Simulation summary

[r2SCAN+U] monoclinic K2CoCl4F2 in C2/m: EFG V_zz (F) = 17.5 ×10²¹ V/m², electric field gradient asymmetry η at the fluorine nucleus = 0.27
[r2SCAN meta-GGA] hexagonal BaAgSn in P63/mmc: V/N = 33 Å³ per atom
[r2SCAN+rVV10] C4H17B11 in P21/m: V/N = 9 Å³ per atom [experiment: volume 9.33 Å³/atom (293 K, diffraction)]
[r2SCAN+rVV10] rock-salt yttrium bismuthide in Fm-3m: plasma frequency = 2.21 eV, root-mean-square Fermi velocity = 7.16 ×10⁵ m/s, ρ_0 × λ = 74.0 ×10⁻¹⁶ Ω m²